First-principles data

r2SCAN's bands with HSE06's correction to the gap (with spin-orbit coupling) run on AgCuCdSiTe4 in I-4, temperature: 600, carriers: electrons, doping: 19 finished: theoretical band gap with spin-orbit coupling = 0.95 eV
DFT-r2SCAN run on GdNbRu2 in Fm-3m finished: density = 10.70 g/cm³, energy above competing phases = 98 meV/atom, cohesive energy = 5.98 eV/atom, states at Fermi level = 0.22 per eV per atom
DFT-r2SCAN run on Y5Au2Si2 in Cmce, (100) surface finished: work function = 4.0 eV
DFT-r2SCAN run on MnGa2 in P4/mmm finished: bulk modulus = 78 GPa
DFT-r2SCAN run on (11-20) Hf5ZnSb3 surface in P6_3/mcm finished: surface energy = 1.5 J/m2
DD-RSH-CAM with spin-orbit coupling run on Ba3Lu4O9 in R3 finished: theoretical band gap = 6.3 eV [measured: band gap = 5.64 eV (powder, diffuse reflectance)]
Boltzmann equation in r2SCAN+U run on CoMn2O4 in I41/amd (remark: without scattering by spins) finished: ratio of the best direction's lattice thermal conductivity to the worst's at 300 K by the Boltzmann equation in r2SCAN+U = 1.62, lattice thermal conductivity in r2SCAN+U at 300 K in the worst direction = 13.91 W/(m K), mean lattice thermal conductivity at 300 K by the Boltzmann equation in r2SCAN+U = 19.65 W/(m K)
a fit to the RPA's screening (on r2SCAN's bands) run on HgZn2Se3 in Cc finished: inverse range of the screening = 1.20 Å⁻¹
Boltzmann equation in r2SCAN, with Al's mass set to 69.7 run on BeAl2Te4 in I-4, temperature: 300, mass of: Al, mass: 69.7 finished: share of the lattice thermal conductivity that is tunnelling between modes at 300 K by the Boltzmann equation in r2SCAN, with one element's mass changed = 0.56 %, share of the heat-carrying phonons' scattering that is by four-phonon collisions at 300 K by the Boltzmann equation in r2SCAN, with one element's mass changed = 6.8 %, free path beyond which half of the heat is carried at 300 K by the Boltzmann equation in r2SCAN, with one element's mass changed = 108.5 nm, lattice thermal conductivity along a at 300 K by the Boltzmann equation in r2SCAN, with one element's mass changed = 8.13 W/(m K), lattice thermal conductivity along b at 300 K by the Boltzmann equation in r2SCAN, with one element's mass changed = 8.13 W/(m K), lattice thermal conductivity along c at 300 K by the Boltzmann equation in r2SCAN, with one element's mass changed = 8.37 W/(m K)
r2SCAN+rVV10 run on Ag2CdGeTe3Se in Cm, (221) surface finished: surface energy = 0.4 J/m2
DD-RSH-CAM with spin-orbit coupling run on sulvanite-type Cu3VTe4 in P-43m finished: theoretical band gap = 1.1 eV
DFT-r2SCAN run on W3B2 in Cmmm finished: density = 16.59 g/cm³, energy above competing phases = 23 meV/atom, cohesive energy = 7.55 eV/atom, states at Fermi level = 0.38 per eV per atom
r2SCAN+rVV10 run on (010) Cd2ZnTe3 surface in Cc finished: ionization potential = 5.5 eV
DFT-r2SCAN run on Sr2ZnWO6 in I4/m finished: lattice thermal conductivity in its best direction at 300 K by the Boltzmann equation in r2SCAN = 1.95 W/(m K)
r2SCAN+rVV10 run on (01-18) As2SeS2 surface in R-3m (remark: perhaps lowered by a distortion) finished: surface energy = 0.2 J/m2
r2SCAN+U run on Cu5O2(PO4)2 in P-1 finished: density = 4.76 g/cm³, energy above competing phases = 10 meV/atom
r2SCAN+U run on K2NaMnO4 in Fddd finished: density = 2.94 g/cm³, energy above competing phases = -14 meV/atom
DFT-r2SCAN run on Zn3GaAlO6 in R3m finished: density = 5.48 g/cm³, energy above competing phases = 74 meV/atom, cohesive energy = 4.62 eV/atom
DFT-r2SCAN run on (111) Tm4NiTl surface in F-43m, ISPIN = 1 finished: surface energy = 1.1 J/m2
r2SCAN+rVV10 run on Cd4BeSe5 in I-4 finished: lattice thermal conductivity along a at 300 K by the Boltzmann equation in r2SCAN = 4.14 W/(m K), lattice thermal conductivity along b at 300 K by the Boltzmann equation in r2SCAN = 4.14 W/(m K), lattice thermal conductivity along c at 300 K by the Boltzmann equation in r2SCAN = 3.33 W/(m K), free path beyond which half of the heat is carried at 300 K by the Boltzmann equation in r2SCAN = 166.2 nm, mean lattice thermal conductivity with one isotope of each element at 300 K by the Boltzmann equation in r2SCAN = 3.91 W/(m K), share of the heat-carrying phonons' scattering that is by four-phonon collisions at 300 K by the Boltzmann equation in r2SCAN = 17.6 %
DD-r2SCANH with spin-orbit coupling run on ZnAlPS in R3m finished: theoretical band gap = 3.4 eV
G0W0 with spin-orbit coupling run on LuAM (LuAM) finished: theoretical band gap = 6.4 eV
r2SCAN+U run on nickel titanium trioxide (NiTiO3) in R3c finished: largest atomic moment = 1.67 μB, magnetisation = 0.00 T, lead of parallel spins over the best other order = -7 meV per magnetic atom [measured: NiTiO3 (R-3): ordered moment = 2.3 μB (for Ni, neutron diffraction); NiTiO3 (R-3): saturation moment per atom = 0.446 μB (in a saturating field, 1.5 K, pulsed-field magnetisation)]
DFT-r2SCAN run on LaMnSi in P4/nmm finished: bulk modulus = 61 GPa